When SrYF5 in C2/c is calculated with DFT (r2SCAN), the bulk modulus is 83 GPa.

We ran DFT (r2SCAN) on Zr<sub>10</sub>Ga<sub>3</sub>Sb<sub>3</sub> in P-62m and found that its bulk modulus is 116 GPa.

We ran r2SCAN+rVV10 on zinc-blende Ge<sub>0.5</sub>Si<sub>0.5</sub> in F-43m and found that its bulk modulus is 86 GPa.

When CrO3 in Ama2 is calculated with r2SCAN+rVV10, the bulk modulus is 23 GPa.

When Heusler ScNi<sub>2</sub>In is calculated with DFT (r2SCAN), the bulk modulus is 133 GPa.

When Hf5Ga2C3 in R-3m is calculated with DFT (r2SCAN), the bulk modulus is 161 GPa.

When CuCdGaS<sub>3</sub> in C222<sub>1</sub> is calculated with DFT (r2SCAN), the bulk modulus is 75 GPa.

We ran r2SCAN+rVV10 on HfTaAlC in P-6m2 and found that its bulk modulus is 180 GPa.

We ran DFT (r2SCAN) on ScAlCO in R-3m and found that its bulk modulus is 185 GPa.

We ran DFT (r2SCAN) on W2B in I4/mcm and found that its bulk modulus is 348 GPa.

When CuBe<sub>2</sub>GaS<sub>4</sub> in I-4 is calculated with DFT (r2SCAN), the bulk modulus is 93 GPa.

We ran DFT (r2SCAN) on stannite-type CuZn<sub>2</sub>GaS<sub>4</sub> and found that its bulk modulus is 82 GPa.

We ran DFT (r2SCAN) on delafossite PdCrO<sub>2</sub> and found that its bulk modulus is 190 GPa.

When Y<sub>2</sub>Hf<sub>2</sub>N<sub>3</sub> in R-3m is calculated with DFT (r2SCAN), the bulk modulus is 180 GPa.

When B-type Sc2O3 in C2/m is calculated with DFT (r2SCAN), the bulk modulus is 190 GPa. Experimentally, Sc2O3 (Ia-3) has a bulk modulus of 189 GPa (powder, equation of state).

When TiNb<sub>2</sub>C<sub>2</sub> in C2/c is calculated with DFT (r2SCAN), the bulk modulus is 211 GPa.